DFT results

Task: estimate the N12 result for a (100) film of Ba2MgF6 (about 8 Å thick (on the ordered crystal's own axes)).
Answer: calculated band gap 5.77 eV

Q: What does PBEsol+DMFT give for TbNi2P2 [No. 139] (remark: 4f levels left out)?
A: The calculated band gap is 0.00 eV.

Task: estimate the HISS+SOC result for SnPtS3Se [Cm].
Answer: calculated band gap 2.07 eV

Task: estimate the HSE06 result for BaAlSnH [No. 156].
Answer: calculated band gap 1.10 eV

Task: estimate the PBEsol+DMFT result for Ti2NbCN2 [I4mm].
Answer: calculated band gap 0.00 eV

Task: estimate the optB88-vdW result for SrHfPd2 [P4/mmm].
Answer: calculated band gap 0.00 eV

Q: What does HSEsol give for the (0 0 1) surface plane of B-tantalum pentoxide (8.0 Å film)?
A: The calculated band gap is 4.39 eV.
Experimentally, bulk Ta2O5 (Amm2) has a band gap of 4.0 eV (powder, diffuse reflectance).

Q: What does MN15 give for CuAgZnZrSe4 [C2]?
A: The calculated band gap is 3.41 eV.

Task: estimate the GW (G0W0@r2SCAN) result for PbSnSTe [No. 11].
Answer: calculated band gap 0.70 eV

Task: estimate the AM05 result for the (10-11) surface plane of barium metatantalate [No. 162] (10.7 Å film).
Answer: calculated band gap 4.26 eV
Measurements on bulk BaTa2O6 (orthorhombic) find a band gap of 4.1 eV.

Task: estimate the r²SCAN result for a (110)-cut slab of MnPtCuAl (about 11 Å thick, with In for the outermost Al).
Answer: calculated band gap 0.00 eV

Task: estimate the r²SCAN result for a (100)-cut slab of LaNiCuSi2 (about 8 Å thick (on the ordered crystal's own axes), with Ag for the outermost Cu).
Answer: calculated band gap 0.00 eV